First-principles data

- LiBaLuS3 (space group C2/m), (100) surface: DFT (r2SCAN) ionization potential (IP) 5.20 eV
- inverse spinel zinc orthostannate (space group Imma, orthorhombic), H_i: r2SCAN, against HSE06's band edges formation energy of interstitial H⁺ with the Fermi level at the valence band maximum (H2 gas reference) -1.37 eV
- Ir2 Si2 Zr1 (space group I4/mmm, tetragonal): DFT (r2SCAN) formation energy from the elements -1.00 eV atom⁻¹
- Ag2 Hg1 I2 (space group C2/m, monoclinic): hybrid DFT (HSE06) theoretical Eg^dir 1.49 eV
- Ag3 Pd4 (space group Immm, orthorhombic): DFT (r2SCAN) bulk elastic modulus 146 GPa
- (02-21) Ba2 Mg15 Na2 surface (space group R-3m, rhombohedral): r2SCAN+rVV10 surface energy σ 0.75 J m-2
- Ba4 O1 Rb1 Sb3 (space group I4/mcm, tetragonal): r2SCAN+rVV10 bulk elastic modulus 28 GPa
- O9 Sc4 Sr3 (space group R3, rhombohedral), site: Sr1: an estimate of Ce³⁺'s light (PBEsol ΔSCF and a learned potential's force constants, scaled to measurement) predicted energy of the 5d–4f luminescence of Ce³⁺ 2.11 eV